DFT results

formula & symmetry & case & experiment & method & remark & calculated band gap Eg [eV] \\
\hline
TaAlB & Cmcm & on the lattice of MoAlB & - & DFT-HSE06 & - & 0.00 \\
Al1 Ga1 Hg1 S1 Se1 Te2 & No. 1 & - & - & DFT-r2SCAN & - & 1.16 \\
Bi1 Br1 Ca2 & No. 166 & keeping the Ca2BiI lattice & - & HISS+SOC & - & 0.72 \\
Mg2 Se1 Te1 & No. 156 & under an applied pressure of 4.5 GPa & - & revPBE0 & - & 3.59 \\
Be1 Cu2 F8 Mg1 & No. 2 & - & - & MS2 & - & 1.54 \\
Nb5Cr & Cmmm & at 10 GPa & - & HISS & - & 0.00 \\
3R-WSe2 & - & - & WSe2 (2H): band gap = 1.2 eV (indirect, bulk) & r²SCAN+rVV10 & - & 1.16 \\
CaPdAgZn & R3m & - & - & DFT-HSE06 & - & 0.00 \\
Bi1 In2 La1 S4 & No. 10 & - & - & DFT-HSE06 & - & 0.76 \\
Al2 As3 In2 N1 & No. 156 & keeping the In2Al2NP3 lattice & - & DFT (LDA) & - & 0.00 \\
bcc Cu & - & - & Cu (Fm-3m): band gap = 0 eV (a metal, no gap) & vdW-DF-cx & - & 0.00 \\
Ba1 Nb1 O8 P2 & No. 12 & [100] axis strained uniaxially by +1.5% & - & DFT-r2SCAN & doubtful: a missing or small moment may come from starting with too little spin, or none & 0.00 \\
Au3 Ga2 Zn1 & No. 123 & keeping the Ir3ZnGa2 lattice & - & DFT-HSE06 & - & 0.00 \\
WMoS4 & P-6m2 & -3% uniaxial strain along [11-20], other dimensions held & unstrained WMoS4 (alloy, P63/mmc): band gap = 1.4 eV (photoluminescence at ambient conditions) & BEEF-vdW & - & 1.30 \\
Al4 Fe5 Si1 & No. 123 & (110) biaxial strain, ε = +3% & - & optB86b-vdW & - & 0.00 \\
Ag1 V1 & No. 129 & - & - & vdW-DF & - & 0.00 \\
NbHf2SiC4 & P3m1 & - & - & TM & - & 0.00 \\
Ag2 Al2 La1 & No. 139 & [110] axis strained uniaxially by +1% & - & r²SCAN+D3(BJ)+SOC & - & 0.00 \\
Li1 Sc8 Zn1 Zr2 & No. 139 & - & - & DFT-r2SCAN & - & 0.00 \\
Ba2 Ga1 O6 V1 & No. 225 & - & - & DFT (LDA) & - & 1.55 \\
Cd3 Se1 Te5 Zn3 & No. 156 & under uniaxial strain of +3% in the [0001] direction, other dimensions fixed & - & MGGAC & - & 1.35 \\
Ba2 O9 Sc4 Sr1 & No. 166 & - & - & DFT-PBEsol & - & 3.44 \\
PbSe2 & I4/mcm & at 1.5 GPa & - & SOGGA & - & 0.00 \\
Au1 Ti3 & No. 123 & (001) biaxial strain, ε = +1% & unstrained Au1 Ti3 (A15, Pm-3n): band gap = 0 eV (a metal, no gap) & DFT-PBEsol & - & 0.00 \\